Calculated properties

ordered RuGe₀.₂₅Si₀.₇₅ (R3) was studied in PET-OMAD-S (machine-learned potential), where its C44 equals 77.23 GPa, its Poisson's ratio from the Hill-averaged bulk and shear moduli equals 0.302, its polycrystalline longitudinal sound velocity equals 5.864 km/s, its isotropic aggregate VS equals 3.120 km/s and its elastic-constant Debye temperature TD equals 439.5 K.

PtS (P42/mmc) was studied in PBEsol, where its C44 equals 28.54 GPa, its Poisson's ratio from the Hill-averaged bulk and shear moduli equals 0.395, its polycrystalline longitudinal sound velocity equals 4.343 km/s, its isotropic aggregate VS equals 1.812 km/s and its elastic-constant Debye temperature TD equals 231.6 K.

Rh was studied in PBE, where its C44 equals 183.9 GPa, its Poisson's ratio from the Hill-averaged bulk and shear moduli equals 0.253, its polycrystalline longitudinal sound velocity equals 6.148 km/s, its isotropic aggregate VS equals 3.536 km/s and its elastic-constant Debye temperature TD equals 485.3 K. Measurements on it find a C44 of 184 GPa (fcc, 300 K), a Poisson's ratio of 0.26 (fcc, 298 K, annealed), a longitudinal speed of sound of 6.19 km/s (fcc, 293 K), a transverse speed of sound of 3.64 km/s (polycrystal) and a Debye temperature of 480 K (fcc).

Within MACE-MPA-0 (machine-learned potential), Al₂NiRh (P4/mmm) is found to have a C44 of 107.9 GPa, a Poisson's ratio from the Hill-averaged bulk and shear moduli of 0.295, a polycrystalline longitudinal sound velocity of 6.525 km/s, an isotropic aggregate VS of 3.521 km/s and an elastic-constant Debye temperature TD of 500.2 K.

full-Heusler SnFe₂Ti was studied in PBEsol, where its C44 equals 117.6 GPa, its Poisson's ratio from the Hill-averaged bulk and shear moduli equals 0.263, its polycrystalline longitudinal sound velocity equals 6.445 km/s, its isotropic aggregate VS equals 3.658 km/s and its elastic-constant Debye temperature TD equals 512.0 K.

Within PBEsol, CaCN₂ (R3̄m) (pressure: 8 GPa) is found to have a C44 of -10.78 GPa.

Within PBEsol, ZnO (F4̄3m) (pressure: 9 GPa) is found to have a C44 of 52.97 GPa, a Poisson's ratio from the Hill-averaged bulk and shear moduli of 0.422, a polycrystalline longitudinal sound velocity of 6.117 km/s, an isotropic aggregate VS of 2.241 km/s and an elastic-constant Debye temperature TD of 339.0 K. Experimentally, ZnO (P63mc) at ambient pressure has a Poisson's ratio of 0.34, a transverse speed of sound of 2.945 km/s (300 K) and a Debye temperature of 416 K. Experimentally, ZnO (hexagonal, point group 6mm, P63mc) at ambient pressure has a longitudinal speed of sound of 6400 m/s (single crystal, extensional mode).

AlCuAg (P3m1) was studied in PET-OMat-S (machine-learned potential), where its C44 equals 31.85 GPa, its Poisson's ratio from the Hill-averaged bulk and shear moduli equals 0.366, its polycrystalline longitudinal sound velocity equals 4.534 km/s, its isotropic aggregate VS equals 2.084 km/s and its elastic-constant Debye temperature TD equals 282.7 K.

Rh₂CaGe₂ (I4/mmm) was studied in PET-OMAD-S (machine-learned potential), where its C44 equals 49.44 GPa, its Poisson's ratio from the Hill-averaged bulk and shear moduli equals 0.293, its polycrystalline longitudinal sound velocity equals 4.916 km/s, its isotropic aggregate VS equals 2.661 km/s and its elastic-constant Debye temperature TD equals 340.7 K.

Ti₂WTa (Fm3̄m) was studied in PBEsol, where its C44 equals 43.28 GPa, its Drude plasma energy ħω_p averaged over directions equals 7.793 eV, its ρ × λ (directional average) equals 3.878 10⁻¹⁶ Ω m², its Poisson's ratio from the Hill-averaged bulk and shear moduli equals 0.404, its polycrystalline longitudinal sound velocity equals 4.401 km/s and its isotropic aggregate VS equals 1.766 km/s.

Within PBEsol, B1 CaSe (pressure: 2 GPa) is found to have a C44 of 27.54 GPa, a Poisson's ratio from the Hill-averaged bulk and shear moduli of 0.242, a polycrystalline longitudinal sound velocity of 5.221 km/s, an isotropic aggregate VS of 3.047 km/s and an elastic-constant Debye temperature TD of 347.0 K.

Within PET-OMat-S (machine-learned potential), Al₅Nb₃ (P4/mmm) is found to have a C44 of 81.96 GPa and a Poisson's ratio from the Hill-averaged bulk and shear moduli of 0.309.

Within PET-OMAD-S (machine-learned potential), Al₃SbAs₂ (I4̄m2) is found to have a C44 of 42.77 GPa, a Poisson's ratio from the Hill-averaged bulk and shear moduli of 0.273, an empirically estimated Vickers hardness of 4.890 GPa, a polycrystalline longitudinal sound velocity of 5.138 km/s, an isotropic aggregate VS of 2.873 km/s and an elastic-constant Debye temperature TD of 326.2 K.

A7 Sb was studied in PET-OMAD-S (machine-learned potential), where its C44 equals 31.51 GPa, its maximum phonon frequency at Γ (simulation cell) equals 135.5 cm⁻¹, its Poisson's ratio from the Hill-averaged bulk and shear moduli equals 0.232, its polycrystalline longitudinal sound velocity equals 3.254 km/s, its isotropic aggregate VS equals 1.921 km/s and its elastic-constant Debye temperature TD equals 204.5 K. When it is measured, the C44 is 39.5 GPa (295 K, quoted from Pace et al.), the Poisson's ratio is 0.33 (293 K), the longitudinal speed of sound is 3140 m/s (rhombohedral, 293 K), the transverse speed of sound is 1800 m/s (295 K) and the Debye temperature is 210 K (calorimetric, low-temperature specific heat).

Within SevenNet-0 (machine-learned potential), MgGeO₂ (R3̄m) is found to have a C44 of 23.45 GPa, a Poisson's ratio from the Hill-averaged bulk and shear moduli of 0.361, a polycrystalline longitudinal sound velocity of 6.309 km/s, an isotropic aggregate VS of 2.942 km/s and an elastic-constant Debye temperature TD of 441.8 K.

Within PET-OMAD-S (machine-learned potential), BeCdSSe (P3m1) is found to have a C44 of 24.83 GPa, a Poisson's ratio from the Hill-averaged bulk and shear moduli of 0.323, a polycrystalline longitudinal sound velocity of 4.525 km/s, an isotropic aggregate VS of 2.316 km/s and an elastic-constant Debye temperature TD of 281.9 K.

Within PET-OMAD-S (machine-learned potential), ordered InP₀.₅Sb₀.₅ (P3m1) is found to have a C44 of 17.12 GPa, a Poisson's ratio from the Hill-averaged bulk and shear moduli of 0.318, an empirically estimated Vickers hardness of 3.118 GPa, a polycrystalline longitudinal sound velocity of 3.811 km/s, an isotropic aggregate VS of 1.968 km/s and an elastic-constant Debye temperature TD of 211.6 K.

YAg2Sn (Fm-3m) was studied in LAK, where its C44 equals 31.36 GPa and its Poisson's ratio from the Hill-averaged bulk and shear moduli equals 0.415.

Within PET-OMAD-S (machine-learned potential), wurtzite ZnS (P63mc) (at 10 GPa) is found to have a C44 of 25.59 GPa, a Poisson's ratio from the Hill-averaged bulk and shear moduli of 0.379, a polycrystalline longitudinal sound velocity of 5.913 km/s, an isotropic aggregate VS of 2.614 km/s and an elastic-constant Debye temperature TD of 339.4 K. Experimentally, ZnS (F-43m) at ambient pressure has a transverse speed of sound of 2.78 km/s (from the shear modulus and density). Experimentally, ZnS (P63mc) at ambient pressure has a C44 of 28.6 GPa and a Poisson's ratio of 0.31 (single crystal). Experimentally, ZnS (cubic, F-43m) at ambient pressure has a Debye temperature of 315 K (300 K). Experimentally, ZnS (phase not stated) at ambient pressure has a longitudinal speed of sound of 5.51 km/s.

Within PBEsol, fluorite-type Ga₂Au is found to have a C44 of 26.04 GPa, a Drude plasma energy ħω_p averaged over directions of 7.635 eV, a ρ × λ (directional average) of 10.25 10⁻¹⁶ Ω m², a Poisson's ratio from the Hill-averaged bulk and shear moduli of 0.399, a polycrystalline longitudinal sound velocity of 3.356 km/s and an isotropic aggregate VS of 1.374 km/s.

Within MACE-MPA-0 (machine-learned potential), Ta2WCu (P4/mmm) is found to have a C44 of 78.33 GPa, a Poisson's ratio from the Hill-averaged bulk and shear moduli of 0.340, a polycrystalline longitudinal sound velocity of 4.526 km/s, an isotropic aggregate VS of 2.228 km/s and an elastic-constant Debye temperature TD of 294.4 K.

Within PET-OMAD-S (machine-learned potential), double hexagonal close-packed La (remark: doubtful: it relaxed to a cell whose proportions differ from the given one's by over 8%) is found to have a C44 of 2.01 GPa, a Poisson's ratio from the Hill-averaged bulk and shear moduli of 0.455, a polycrystalline longitudinal sound velocity of 2.179 km/s, an isotropic aggregate VS of 0.629 km/s and an elastic-constant Debye temperature TD of 66.10 K. In the lab, it shows a Poisson's ratio of 0.28 (polycrystal, 295 K), a longitudinal speed of sound of 2770 m/s (hexagonal, 293 K), a transverse speed of sound of 1540 m/s, or 1.54 km/s (α) and a Debye temperature of 142 K (dhcp).

Within PET-MAD-S 1.6 (machine-learned potential), GaBP2 (P3m1) is found to have a C44 of 69.77 GPa, a Poisson's ratio from the Hill-averaged bulk and shear moduli of 0.209, an empirically estimated Vickers hardness of 12.21 GPa, a polycrystalline longitudinal sound velocity of 7.644 km/s, an isotropic aggregate VS of 4.638 km/s and an elastic-constant Debye temperature TD of 608.9 K.

AlCu₂Ni (F4̄3m) was studied in r2SCAN, where its C44 equals 126.6 GPa and its Poisson's ratio from the Hill-averaged bulk and shear moduli equals 0.376.

Within PET-MAD-S 1.6 (machine-learned potential), ordered WGe₀.₅Si₁.₅ (P4mm) is found to have a C44 of 172.1 GPa, a Poisson's ratio from the Hill-averaged bulk and shear moduli of 0.163, a polycrystalline longitudinal sound velocity of 6.258 km/s, an isotropic aggregate VS of 3.972 km/s and an elastic-constant Debye temperature TD of 542.8 K.

AlCuNi (P3m1) was studied in SevenNet-0 (machine-learned potential), where its C44 equals 54.21 GPa, its Poisson's ratio from the Hill-averaged bulk and shear moduli equals 0.364, its polycrystalline longitudinal sound velocity equals 5.569 km/s, its isotropic aggregate VS equals 2.577 km/s and its elastic-constant Debye temperature TD equals 372.3 K.

CSi₅ (I4̄m2) was studied in PET-OMAD-S (machine-learned potential), where its C44 equals 77.56 GPa, its Poisson's ratio from the Hill-averaged bulk and shear moduli equals 0.266, its empirically estimated Vickers hardness equals 9.437 GPa, its polycrystalline longitudinal sound velocity equals 8.713 km/s, its isotropic aggregate VS equals 4.920 km/s and its elastic-constant Debye temperature TD equals 642.1 K.

Within PET-OMAD-S (machine-learned potential), delafossite InCuO₂ is found to have a C44 of 13.16 GPa, a Poisson's ratio from the Hill-averaged bulk and shear moduli of 0.385, a polycrystalline longitudinal sound velocity of 5.246 km/s, an isotropic aggregate VS of 2.268 km/s and an elastic-constant Debye temperature TD of 319.2 K.

Within PET-OMAD-S (machine-learned potential), A-La₂O₃ (remark: doubtful: it relaxed to a cell whose proportions differ from the given one's by over 8%) is found to have a C44 of 79.41 GPa, a Poisson's ratio from the Hill-averaged bulk and shear moduli of 0.238, a polycrystalline longitudinal sound velocity of 6.332 km/s, an isotropic aggregate VS of 3.711 km/s and an elastic-constant Debye temperature TD of 487.8 K. Experiment gives La2O3 (P-3m1) a Debye temperature of 433 K.

Within PET-OMAD-S (machine-learned potential), Al₂InN₃ (I4̄m2) is found to have a C44 of 113.6 GPa, a Poisson's ratio from the Hill-averaged bulk and shear moduli of 0.292, an empirically estimated Vickers hardness of 12.56 GPa, a polycrystalline longitudinal sound velocity of 7.634 km/s, an isotropic aggregate VS of 4.136 km/s and an elastic-constant Debye temperature TD of 600.2 K.

Within PET-MAD-S 1.6 (machine-learned potential), HgBeS₂ (P4̄m2) is found to have a C44 of 40.54 GPa, a Poisson's ratio from the Hill-averaged bulk and shear moduli of 0.310, a polycrystalline longitudinal sound velocity of 4.526 km/s, an isotropic aggregate VS of 2.376 km/s and an elastic-constant Debye temperature TD of 293.9 K.

Within PET-OMAD-S (machine-learned potential), CdHgTe2 (R3m) is found to have a C44 of 8.73 GPa, a Poisson's ratio from the Hill-averaged bulk and shear moduli of 0.376, a polycrystalline longitudinal sound velocity of 2.778 km/s, an isotropic aggregate VS of 1.239 km/s and an elastic-constant Debye temperature TD of 127.9 K.